DFT results

Q: What does DFT-PBEsol give for BaSrZr2O6 [Fm-3m] (pressure: 4 GPa)?
A: The cell volume per atom is 14.1 Å3/atom.

Task: estimate the rev-vdW-DF2 result for ordered W0.25Mo0.75S2 [Pmm2] (-1% isotropic strain within the (010) plane).
Answer: cell volume per atom 17.7 Å3/atom

Q: What does DFT (r2SCAN) give for ω-zirconium?
A: The elastic constant C13 is 46.45 GPa, the elastic constant C33 is 210.2 GPa, the elastic constant C44 is 41.51 GPa, the νH is 0.277, the vL (polycrystal) is 5.037 km/s and the S-wave velocity of the polycrystalline material is 2.797 km/s.
Measurements on Zr (P6/mmm) find a Poisson's ratio of 0.311 (ultrasonic velocities), a longitudinal speed of sound of 4.996 km/s (polycrystal, ultrasonic interferometry at about 7-11 GPa) and a transverse speed of sound of 2.616 km/s (polycrystal, ultrasonic interferometry at about 7-11 GPa).

Task: estimate the hybrid DFT (HSE06) result for a freestanding sheet of antimony (remark: doubtful: the k-points may have missed a band edge, or a crossing of bands).
Answer: calculated bandgap 0.32 eV

Task: estimate the WC result for HfMoCN [P3m1] (+3% biaxial strain in the (0001) plane).
Answer: cell volume per atom 11.3 Å3/atom

Q: What does DFT (LDA) give for BaSi6 [Cmcm]?
A: The average DOS within approximately ±0.4 eV of the Fermi level is 0.306 states/eV per atom.

Q: What does DFT-PBE give for TiFe3B4 [Pm] (at the lattice parameters of MnFe3B4)?
A: The average DOS within approximately ±0.2 eV of the Fermi level is 0.605 states/eV per atom, the spin polarisation near the Fermi level is 7.17 % and the max. atomic spin moment ms is 1.077 Bohr magnetons.

Q: What does DFT (r2SCAN) give for HfW2TiO8 [P2/m] (+2.4% equibiaxial strain in (001), other strain components zero)?
A: The average distance from each atom to its closest neighbor is 2.014 Å, the shortest W nearest-neighbour distance is 1.923 Å and the longest W–X distance (X = first-shell neighbor) is 2.095 Å.

Task: estimate the PBE0 result for CdSiN2 [R3m].
Answer: calculated lowest direct band-gap energy E_dir 1.122 eV

Q: What does GFN1-xTB (tight binding) give for SnGe6C [P3m1] (+3% [0001] uniaxial strain)?
A: The average DOS within approximately ±0.2 eV of the Fermi level is 0.157 states/eV per atom, the E(ε) − E(0) is 6.060 meV/atom and the tension-positive uniaxial stress is 3.044 GPa.

Q: What does DFT-PBEsol give for Sc2InN3 [P-3m1]?
A: The cell volume per atom is 11.6 Å3/atom.

Task: estimate the DFT (LDA) result for ordered Ga0.5Al0.5N [Pmn21].
Answer: calculated bandgap 2.90 eV